Computed values

compound; symmetry; functional; remark; highest zone-center phonon [cm⁻¹]; experiment
AlScIn2N4; R3m; PET-OMat-S+D3(BJ) (machine-learned potential); without LO-TO splitting; 648; -
zinc-blende AsGa; F4̄3m; bond-order (force field); without LO-TO splitting; 305; highest zone-centre phonon = 269 cm⁻¹ (far-infrared ellipsometry)